Simulation summary

Q: What does MACE-MPA-0+D3(BJ) (machine-learned potential) give for ordered W0.5Mo0.5Se2 (space group Pmma)?
A: The volume is 20.6 Å³/atom.

Task: estimate the SCC-DFTB (tight binding) result for β-tin Si (space group I41/amd).
Answer: volume 16.6 Å³/atom
As measured, Si (Fd-3m) has a volume of 20.02 Å³/atom (300 K, diffraction).

Q: What does MACE-MPA-0 (machine-learned potential) give for GeSnSi4N8 (space group Pm)?
A: The volume is 11.8 Å³/atom.

Task: estimate the PBEsol result for AgCsF3 (space group I4/mcm).
Answer: volume 17.3 Å³/atom
As measured, it has a volume of 17.94 Å³/atom (diffraction).

Q: What does r2SCAN+rVV10 give for galena (lead sulfide)?
A: The volume is 26.2 Å³/atom.
Measurements on it find a volume of 25.91 Å³/atom (150 K, diffraction).

Task: estimate the PBE result for HfSiTe4 (space group Cmc2_1).
Answer: volume 30.7 Å³/atom

Task: estimate the PBE+D3(BJ) result for tellurium-I.
Answer: volume 32.7 Å³/atom
Measurements on Te (P3121) find a volume of 33.77 Å³/atom (diffraction).

Task: estimate the MEAM (force field) result for MgAl7 (space group P-6m2).
Answer: volume 17.4 Å³/atom